Task: estimate the PBEsol result for tetragonal Br₄CuNaRb in I-4m2, No. 119.
Answer: volume per atom 35.4 Å3/atom

Q: What does LDA give for tetragonal Cd₃Se₂Sn₂Te₃ in I4mm, No. 107 (under an applied pressure of 2 GPa)?
A: The volume per atom is 25.4 Å3/atom.

In the lab, GeTe (Fm-3m) shows a volume of 27.16 Å³/atom (diffraction).
Task: estimate the LDA result for rock-salt GeTe.
Answer: volume per atom 25.0 Å3/atom

Q: What does PET-OMAD-S (machine-learned potential) give for LaSb2As3 in P-6m2 (+0.75% biaxial strain in the (10-10) plane)?
A: The volume per atom is 26.0 Å3/atom.

Q: What does LDA give for PtAu in R-3m?
A: The volume per atom is 15.6 Å3/atom.

Q: What does MACE-MPA-0 (machine-learned potential) give for rhombohedral Ni₂Sb₂SrZr in R3m, No. 160?
A: The volume per atom is 22.9 Å3/atom.

Q: What does PBE give for orthorhombic ordered Ba₀.₅Ca₀.₅AuSi in Pmm2, No. 25?
A: The volume per atom is 25.3 Å3/atom.

Task: estimate the PBEsol result for rhombohedral CN₃Zr₄ in R-3m, No. 166 ((10-10) biaxial strain, ε = +0.75%).
Answer: volume per atom 12.2 Å3/atom

Task: estimate the MACE-MPA-0 (machine-learned potential) result for monoclinic AlGa₂O₆Sc in Cm, No. 8 ((100) biaxial strain, ε = -0.75%).
Answer: volume per atom 10.6 Å3/atom

Task: estimate the GFN1-xTB (tight binding) result for rhombohedral HfN₄Si₂ in R3m, No. 160.
Answer: volume per atom 10.1 Å3/atom

Q: What does MACE-MPA-0 (machine-learned potential) give for hexagonal Al₃C₃Ti in P6₃/mmc, No. 194 ((0001) biaxial strain, ε = +2%)?
A: The volume per atom is 11.4 Å3/atom.

Q: What does PBEsol give for ThCr2Si2-type As₂BaNi₂ (under uniaxial strain of +1.5% in the [001] direction)?
A: The volume per atom is 19.3 Å3/atom.

Task: estimate the PET-OMAD-S (machine-learned potential) result for orthorhombic Au₂Br₃Rb in Cmcm, No. 63.
Answer: volume per atom 30.5 Å3/atom

Task: estimate the PET-MAD-S 1.6 (machine-learned potential) result for orthorhombic Cu₃NbS₂Se₂ in Cmm2, No. 35.
Answer: volume per atom 21.7 Å3/atom

Q: What does PET-OMAD-S (machine-learned potential) give for HfFeSe in F-43m?
A: The volume per atom is 15.9 Å3/atom.

Q: What does PBEsol give for trigonal GaIn₂Sb₃ in P3m1, No. 156 ((0001) biaxial strain, ε = +3%)?
A: The volume per atom is 34.0 Å3/atom.

Task: estimate the PET-OMat-S (machine-learned potential) result for Fe2CoPd in P4/mmm (-1.5% biaxial strain in the (001) plane).
Answer: volume per atom 12.6 Å3/atom

Experimentally, Ge (Fd-3m) has a volume of 22.64 Å³/atom (298 K, diffraction).
Task: estimate the Tersoff (force field) result for hexagonal-diamond Ge in P63/mmc.
Answer: volume per atom 22.6 Å3/atom

Q: What does LDA give for orthorhombic Fe₂NiPt in Pmm2, No. 25 ((010) biaxial strain, ε = -1%)?
A: The volume per atom is 11.7 Å3/atom.

Q: What does PET-OMAD-S+D3(BJ) (machine-learned potential) give for rhombohedral ordered AlIn₀.₅Ga₀.₅O₃ in R3, No. 146 (under uniaxial strain of -0.8% in the [11-20] direction)?
A: The volume per atom is 9.5 Å3/atom.

Q: What does MACE-MPA-0 (machine-learned potential) give for tetragonal Al₂Ga₂NSb₃ in P-4m2, No. 115 (remark: doubtful: it relaxed to a cell whose proportions differ from the given one's by over 8%)?
A: The volume per atom is 24.3 Å3/atom.

As measured, MgO6Sb2 (P42/mnm) has a volume of 10.97 Å³/atom (diffraction).
Q: What does r²SCAN give for orthorhombic MgO₆Sb₂ in Cmmm, No. 65?
A: The volume per atom is 11.3 Å3/atom.

Q: What does MACE-MPA-0 (machine-learned potential) give for cubic MnO₆Sr₂Ti in Fm-3m, No. 225 ((001) biaxial strain, ε = -1.2%)?
A: The volume per atom is 11.7 Å3/atom.

Experiment gives CdS (P63mc) a volume of 25.12 Å³/atom (diffraction).
Task: estimate the LAK result for wurtzite CdS.
Answer: volume per atom 26.6 Å3/atom

Task: estimate the AM05 result for SrZn2N2 in P-3m1.
Answer: volume per atom 13.3 Å3/atom

In experiments on SZn (F-43m), the volume is 19.78 Å³/atom (diffraction).
Q: What does PET-OMAD-S (machine-learned potential) give for sphalerite (SZn)?
A: The volume per atom is 19.2 Å3/atom.

Q: What does PET-OMat-S (machine-learned potential) give for monoclinic GeNi₃PtSi₃ in Pm, No. 6 ((010) biaxial strain, ε = -1%)?
A: The volume per atom is 13.3 Å3/atom.

In the lab, BaO3Ti (Pm-3m) shows a volume of 12.87 Å³/atom (diffraction).
Task: estimate the MACE-MPA-0+D3(BJ) (machine-learned potential) result for cubic perovskite BaO₃Ti.
Answer: volume per atom 12.9 Å3/atom

Q: What does PBEsol give for orthorhombic CoMnNi₂ in Pmm2, No. 25 ((001) biaxial strain, ε = -3%)?
A: The volume per atom is 10.3 Å3/atom.

Task: estimate the PBE result for tetragonal Fe₂Sb₂Sm in I4/mmm, No. 139.
Answer: volume per atom 21.7 Å3/atom

Q: What does SevenNet-0 (machine-learned potential) give for orthorhombic FeMg₃O₈Si₂ in Pmc2₁, No. 26 (under uniaxial strain of +0.75% in the [010] direction)?
A: The volume per atom is 10.9 Å3/atom.

Task: estimate the MACE-MPA-0 (machine-learned potential) result for orthorhombic AlAs₄Sc₂Y in Pmmm, No. 47 (under an applied pressure of 5 GPa).
Answer: volume per atom 20.1 Å3/atom